Simulation summary

Q: What does PBEsol give for Cs2YAsSe [No. 187] (+1.6% uniaxial strain along [11-20]) (remark: without LO-TO splitting)?
A: The highest phonon wavenumber at q = 0 (without LO–TO splitting) is 226 cm^-1.

Task: estimate the PET-OMat-S+D3(BJ) (machine-learned potential) result for Sn3S5Se [No. 156] (remark: without LO-TO splitting).
Answer: highest phonon wavenumber at q = 0 (without LO–TO splitting) 350 cm^-1

Q: What does PBEsol give for zinc blende Si0.5Ge0.5 (remark: without LO-TO splitting)?
A: The highest phonon wavenumber at q = 0 (without LO–TO splitting) is 406 cm^-1.
In the lab, Si0.5Ge0.5 (diamond-type random alloy, Fd-3m) shows a highest zone-centre phonon of 490 cm⁻¹ (film, 300 K, Raman scattering).

Q: What does PBE+D3(BJ) give for InS [No. 12] (on the lattice of InSe) (remark: without LO-TO splitting)?
A: The highest phonon wavenumber at q = 0 (without LO–TO splitting) is 272 cm^-1.
In experiments on unstrained InS (Pnnm), the highest zone-centre phonon is 317.6 cm⁻¹ (single crystal, 300 K, Raman scattering).

Task: estimate the PET-OMat-S (machine-learned potential) result for Hf8N5 [No. 115] (remark: without LO-TO splitting).
Answer: highest phonon wavenumber at q = 0 (without LO–TO splitting) 551 cm^-1

Q: What does RPBE give for GaScO3 [No. 160] (remark: without LO-TO splitting)?
A: The highest phonon wavenumber at q = 0 (without LO–TO splitting) is 658 cm^-1.

Q: What does PET-MAD-S 1.6 (machine-learned potential) give for ZrWS2 [No. 25] (remark: without LO-TO splitting)?
A: The highest phonon wavenumber at q = 0 (without LO–TO splitting) is 390 cm^-1.

Q: What does PBEsol give for ordered GaP0.5Sb0.5 [No. 115] (+2% biaxial strain in the (001) plane) (remark: without LO-TO splitting)?
A: The highest phonon wavenumber at q = 0 (without LO–TO splitting) is 310 cm^-1.

Q: What does PBEsol give for tetragonal PbTiO3 [P4mm] (+0.75% biaxial strain in the (100) plane) (remark: without LO-TO splitting)?
A: The highest phonon wavenumber at q = 0 (without LO–TO splitting) is 669 cm^-1.
In the lab, unstrained PbTiO3 (tetragonal perovskite, P4mm) shows a highest zone-centre phonon of 626.8 cm⁻¹ (ceramic, 300 K, unpolarised Raman).

Task: estimate the SevenNet-0 (machine-learned potential) result for CuNbO3 [No. 161] (remark: without LO-TO splitting).
Answer: highest phonon wavenumber at q = 0 (without LO–TO splitting) 781 cm^-1

Q: What does PBEsol give for ScPb2SbO6 [No. 123] (remark: without LO-TO splitting)?
A: The highest phonon wavenumber at q = 0 (without LO–TO splitting) is 788 cm^-1.

Q: What does PBEsol give for elpasolite Cs2AgInCl6 (remark: without LO-TO splitting)?
A: The highest phonon wavenumber at q = 0 (without LO–TO splitting) is 276 cm^-1.
Experiment gives Cs2AgInCl6 (Fm-3m) a highest zone-centre phonon of 298 cm⁻¹ (powder, Raman spectroscopy).

Task: estimate the MACE-MPA-0 (machine-learned potential) result for ordered CuMnP0.25As0.75 [No. 38] (remark: not the ground state; without LO-TO splitting).
Answer: highest phonon wavenumber at q = 0 (without LO–TO splitting) 250 cm^-1

Q: What does MACE-MPA-0 (machine-learned potential) give for Cu2O [Pn-3m] (+1.2% biaxial strain in the (110) plane) (remark: without LO-TO splitting)?
A: The highest phonon wavenumber at q = 0 (without LO–TO splitting) is 595 cm^-1.
Measurements on unstrained Cu2O (cuprite, Pn-3m) find a highest zone-centre phonon of 605 cm⁻¹ (single crystal, infrared reflectance with Kramers-Kronig transformation).

Task: estimate the Stillinger-Weber (force field) result for ordered Cd0.5Zn0.5S [No. 160] (remark: without LO-TO splitting).
Answer: highest phonon wavenumber at q = 0 (without LO–TO splitting) 449 cm^-1

Task: estimate the GFN1-xTB (tight binding) result for ordered InP0.2As0.8 [No. 160] (remark: without LO-TO splitting).
Answer: highest phonon wavenumber at q = 0 (without LO–TO splitting) 337 cm^-1

Task: estimate the WC result for wurtzite CdTe [P63mc] (at 1 GPa) (remark: without LO-TO splitting).
Answer: highest phonon wavenumber at q = 0 (without LO–TO splitting) 160 cm^-1
As measured, CdTe (F-43m) at ambient pressure has a highest zone-centre phonon of 141 cm⁻¹ (Raman scattering).

Q: What does MACE-MPA-0 (machine-learned potential) give for TiC3O8 [No. 65] (remark: doubtful: it relaxed to a cell whose proportions differ from the given one's by over 8%; without LO-TO splitting)?
A: The highest phonon wavenumber at q = 0 (without LO–TO splitting) is 1076 cm^-1.

Task: estimate the r²SCAN result for cinnabar HgTe (+0.75% biaxial strain in the (0001) plane) (remark: without LO-TO splitting).
Answer: highest phonon wavenumber at q = 0 (without LO–TO splitting) 178 cm^-1
When HgTe (zinc blende, F-43m) is measured, the highest zone-centre phonon is 116 cm⁻¹ (film, 1.5 K, resonant Raman scattering).

Task: estimate the PBE result for tetragonal ZnF2 (-1.5% uniaxial strain along [001]) (remark: without LO-TO splitting).
Answer: highest phonon wavenumber at q = 0 (without LO–TO splitting) 484 cm^-1
When unstrained ZnF2 (rutile, P42/mnm) is measured, the highest zone-centre phonon is 522 cm⁻¹ (single crystal, B2g mode).

Task: estimate the PBE result for ordered AlAs0.5Sb0.5 [No. 160] (-1% biaxial strain in the (11-20) plane) (remark: without LO-TO splitting).
Answer: highest phonon wavenumber at q = 0 (without LO–TO splitting) 354 cm^-1

Task: estimate the LDA result for TiS2 [No. 164] (+3% biaxial strain in the (0001) plane, other dimensions held) (remark: without LO-TO splitting).
Answer: highest phonon wavenumber at q = 0 (without LO–TO splitting) 363 cm^-1

Q: What does PET-MAD-S 1.6 (machine-learned potential) give for Cu2HgTiTe4 [No. 121] (remark: without LO-TO splitting)?
A: The highest phonon wavenumber at q = 0 (without LO–TO splitting) is 279 cm^-1.

Q: What does PBEsol give for Li3Ag [No. 225] (+2.4% biaxial strain in the (001) plane) (remark: without LO-TO splitting)?
A: The highest phonon wavenumber at q = 0 (without LO–TO splitting) is 370 cm^-1.

Q: What does PBE+D3(BJ) give for W3S5Se [No. 8] (+3% biaxial strain in the (001) plane, other dimensions held) (remark: without LO-TO splitting)?
A: The highest phonon wavenumber at q = 0 (without LO–TO splitting) is 410 cm^-1.

Task: estimate the PBE+D3(BJ) result for HgZnPI [No. 156] (remark: without LO-TO splitting).
Answer: highest phonon wavenumber at q = 0 (without LO–TO splitting) 318 cm^-1

Task: estimate the SevenNet-l3i5+D3(BJ) (machine-learned potential) result for SbGa3O6 [R3] (remark: without LO-TO splitting).
Answer: highest phonon wavenumber at q = 0 (without LO–TO splitting) 658 cm^-1

Q: What does PBEsol give for YGaO3 [No. 155] (remark: without LO-TO splitting)?
A: The highest phonon wavenumber at q = 0 (without LO–TO splitting) is 630 cm^-1.

Q: What does PET-OMat-S (machine-learned potential) give for ZrCr2N3 [No. 164] (remark: without LO-TO splitting)?
A: The highest phonon wavenumber at q = 0 (without LO–TO splitting) is 566 cm^-1.

Task: estimate the SevenNet-0+D3(BJ) (machine-learned potential) result for ordered LuGa0.5Al0.5O3 [No. 8] (remark: without LO-TO splitting).
Answer: highest phonon wavenumber at q = 0 (without LO–TO splitting) 752 cm^-1

Task: estimate the LDA result for Cu2ScGaO4 [P-3m1] (remark: without LO-TO splitting).
Answer: highest phonon wavenumber at q = 0 (without LO–TO splitting) 766 cm^-1

Task: estimate the PBE result for alpha-cristobalite GeO2 [No. 92] (remark: without LO-TO splitting).
Answer: highest phonon wavenumber at q = 0 (without LO–TO splitting) 893 cm^-1
Measurements on GeO2 (rutile, P42/mnm) find a highest zone-centre phonon of 870 cm⁻¹ (B2g Raman).